BaGe2 (I4/mmm) by DFT (PBEsol) → theoretical density 6.225 g cm⁻³, mean NN distance 2.964 angstrom, lattice constant a 3.607 angstrom, unit-cell edge length c 11.59 angstrom, min. NN distance for Ba 3.403 angstrom; vs experiment: BaGe2 (orthorhombic BaSi2 type, Pnma): density = 5.14 g/cm³
AlGaO₃ (Cmcm) by DFT (r2SCAN) (remark: doubtful: it includes the strain energy of another functional's geometry) → formation enthalpy -2.40 eV atom⁻¹
YLa₂O₂ (I4/mmm), +3.6% strain applied along the [100] axis by DFT (PBEsol) → V/N 28.3 Å³ per atom
Co₂MoHf₃Ge₃ (Amm2) by hybrid DFT (HSE06) → V/N 15.6 Å³ per atom
GdHO₂ (P2₁/m) by DFT (r2SCAN) → largest local spin magnetic moment μ_spin 6.753 Bohr magnetons
Cu₅Ru₃Ta₈ (P4mm) by MACE-MPA-0 (machine-learned potential) → formation enthalpy -0.07 eV atom⁻¹
ordered Mg₀.₂₅Cd₀.₇₅S₀.₂₅Te₀.₇₅ (P3m1) by PET-OMat-S (machine-learned potential) → V/N 32.9 Å³ per atom
ordered Mg₀.₅Zn₀.₅Ag (P4/mmm) by hybrid DFT (HSE06) → calculated band gap 0.00 eV
AlMn (Pm3̄m) by DFT (PBEsol) → V/N 12.4 Å³ per atom
BaCaPH (P63mc) by evGW0@PBEsol → calculated min. direct gap 2.896 eV
Cu₄PtNb (F4̄3m) by DFT (r2SCAN) → lattice constant a 6.759 angstrom, theoretical density 11.66 g cm⁻³, mean NN distance 2.525 angstrom, minimum first-shell distance around Pt 2.802 angstrom, d_max from Pt to its first coordination shell 2.927 angstrom
L10 PtCo (P4/mmm) by optB88-vdW → V/N 13.5 Å³ per atom; vs experiment: volume = 13.34 Å³/atom (diffraction)
Sn₂Pd₂YCa (P3̄m1) by r²SCAN+D3(BJ) → formation enthalpy -0.90 eV atom⁻¹
C14H12O8S4 (P-1), at 3 GPa by rVV10 → V/N 9.5 Å³ per atom; vs experiment: C14H12O8S4 (P-1) at ambient pressure: volume = 11.43 Å³/atom (100 K, diffraction)
GaCuPd₂ (P4/mmm) by PBEsol+DMFT → maximum dynamically screened moment of a d shell in the paramagnetic state 0.000 Bohr magnetons, largest instantaneous d-shell moment m_inst 0.689 Bohr magnetons, quasiparticle mass enhancement 1/Z 1.012
TaScSr₂O₆ (P4/mmm), fixed Ba₂ScTaO₆ cell by mBJ → calculated min. direct gap 2.897 eV
NbSn₂TiSe₈ (P3m1), ε_biax = -3% in the (0001) plane by rVV10 → calculated band gap 0.00 eV
Al₂MgSe₄ (Ama2) by DFT (r2SCAN) → electron effective mass m* 0.25 m0
ordered NbW₀.₂₅Mo₀.₇₅ (I4/mmm), I4/mmm chemical order, 42% hetero-pairs by DFT (r2SCAN) → V/N 16.7 Å³ per atom
C₄H₁₀ (P2₁/c), under 1 GPa by GLLB-SC → calculated band gap 11.28 eV
ReNb₆ (R3̄) by DFT (r2SCAN) → density of states within about 0.2 eV of the Fermi energy 0.935 states/eV per atom
Ni₆RhCr (Fmmm) by GAM → density of states within about 0.2 eV of the Fermi energy 1.772 states/eV per atom, spin polarization around the Fermi energy -18.48 %, largest local spin magnetic moment μ_spin 2.184 Bohr magnetons
PdSr₂H₄ (I4/mmm) by hybrid DFT (HSE06) → formation enthalpy -0.62 eV atom⁻¹
VNbO5 (P4/nmm), -0.75% uniaxial strain along [100] by rev-vdW-DF2 → V/N 13.4 Å³ per atom